At the HSE12s level, orthorhombic PbZn3S2Se2 (Pmm2) shows a calculated direct band gap of 2.295 eV. According to HSE06 hybrid DFT, Pb4MgS3Se2 (I4mm) (+3% shear strain between [100] and [001]) (remark: doubtful: the cells may differ in a second way, such as a distortion that only some of them made, so their differences needn't come from the stated change) has a calculated direct band gap of 1.132 eV, an energy relative to the unstrained structure of -1.069 meV per atom and a shearing stress (τ) of 0.106 GPa. According to WC, orthorhombic Cd5HgSTe5 (Pmm2) has a calculated direct band gap of 0.308 eV. According to r2SCAN+rVV10, monoclinic CaGeCl4 (C2/m) (on the lattice of CaSnCl4) has a calculated direct band gap of 3.425 eV. According to DFT (PBEsol), rhombohedral MgCd4S3Te2 (R3m) (+1.5% uniaxial strain along [0001]) (remark: doubtful: the gap is so narrow that the bands may be crossed or inverted) has a calculated direct band gap of 0.032 eV. According to HSE06 hybrid DFT, orthorhombic TlAuS2 (Cmcm) (on the lattice of KAuS2) has a calculated direct band gap of 1.833 eV. According to HSE06 hybrid DFT, tetragonal K2ZnGeSe4 (P4/nbm) has a calculated direct band gap of 2.458 eV. According to B3PW91, trigonal Hg3Zn3S4Se2 (P3m1) has a calculated direct band gap of 1.053 eV. According to PBEsol0, trigonal LiAlW2O8 (P-3m1) has a calculated direct band gap of 6.891 eV and a median optical transition energy of 10.97 eV. According to optB86b-vdW, Ga6AlInAs7Sb (Cm) (-1% uniaxial strain along [001]) has a calculated direct band gap of 0.228 eV. According to r2SCAN0, orthorhombic CuAgC4N6 (Amm2) (+1% biaxial strain in the (001) plane) has a calculated direct band gap of 4.713 eV. According to DD-RSH-CAM, rhombohedral SrPtCl6 (R-3m) (on the lattice of SrPtBr6) has a calculated direct band gap of 5.085 eV. At the PBEsol+D3(BJ) level, monoclinic SOI2 (P21/m) (on the lattice of SOBr2) shows a calculated direct band gap of 0.911 eV. Experimentally, YVO4 (I41/amd) has a band gap of 3.7 eV (phosphor host, Eu activated). At the TM level, scheelite-type YVO4 (I41/a) shows a calculated direct band gap of 3.045 eV. At the GW (G₀W₀@r2SCAN) level, a sheet of InI3 shows a calculated direct band gap of 4.253 eV. At the PBE0 level, monoclinic MgGaSiN3 (Cc) (-1% biaxial strain in the (001) plane) shows a calculated direct band gap of 5.993 eV. At the rVV10 level, triclinic C4H4TlI3N2 (P-1) (-0.75% uniaxial strain along [010]) shows a calculated direct band gap of 1.431 eV. According to PBE0, tetragonal calcium dicarbide (I4/mmm) (-3.6% biaxial strain in the (110) plane, other dimensions held) has a calculated direct band gap of 4.103 eV. Measurements on Se (P3221) find a smallest direct gap of 1.95 eV (at an unstated temperature). At the LC-ωPBE level, Se (C2/c) (remark: doubtful: the cell may not be fully relaxed) shows a calculated direct band gap of 6.783 eV. According to evGW0@r2SCAN, monoclinic B4SbAsP2 (Pm) has a calculated direct band gap of 1.342 eV. In the lab, unstrained Ca3SiO (Imma) shows a band gap of 0.87 eV (powder, diffuse reflectance). At the HSE06 hybrid DFT level, orthorhombic Ca3SiO (Imma) (+1% uniaxial strain along [100]) shows a calculated direct band gap of 0.584 eV, an energy relative to the unstrained structure of 0.750 meV per atom and a uniaxial stress (+ tensile, − compressive) of 1.245 GPa. According to DFT-LDA, monoclinic Cd2Hg2S3Se (Pm) (-0.75% biaxial strain in the (010) plane) has a calculated direct band gap of 0.224 eV. At the B3PW91 level, rhombohedral TiPt2S6 (R-3) (at 3 GPa) shows a calculated direct band gap of 1.914 eV. At the MS-PBEl level, monoclinic SrMg3SiN4 (Cm) shows a calculated direct band gap of 2.086 eV. According to DD-r2SCANH, monoclinic C6Cl4S4 (P21/c) (+2.4% uniaxial strain along [001]) has a calculated direct band gap of 3.211 eV. Experiment gives LaSF (tetragonal, PbFCl type, P4/nmm) an optical gap of 3.0 eV (diffuse reflectance). According to HSE12, hexagonal lanthanum sulfofluoride (P63/mmc) has a calculated direct band gap of 3.147 eV. When unstrained CdTiO3 (Pnma) is measured, the band gap is 2.8 eV (powder, diffuse reflectance). At the r2SCAN meta-GGA level, perovskite cadmium metatitanate (Pnma) (-1.6% uniaxial strain along [001]) shows a calculated direct band gap of 2.631 eV. According to DFT (PBEsol), rhombohedral Cd2Zn5S7 (R3m) has a calculated direct band gap of 1.440 eV. According to DFT-LDA, monoclinic C11H7N (P21) (at 3 GPa) has a calculated direct band gap of 2.492 eV. According to HSE06 hybrid DFT, tetragonal TiGeO4 (I-4) has a calculated direct band gap of 6.339 eV, a G_Hill of 13.82 GPa, a Hill-averaged Young's modulus of 30.86 GPa, a second-order elastic constant C11 of 42.63 GPa, a second-order elastic constant C12 of -16.83 GPa and a second-order elastic constant C13 of 7.97 GPa. According to HSE06 hybrid DFT, monoclinic Cs2TiBr4I2 (C2/m) (on the lattice of Rb2TiBr4I2) has a calculated direct band gap of 2.337 eV. At the vdW-DF2 level, rhombohedral La2CdPtO6 (R-3) (+1.2% uniaxial strain along [1-100]) shows a calculated direct band gap of 1.899 eV.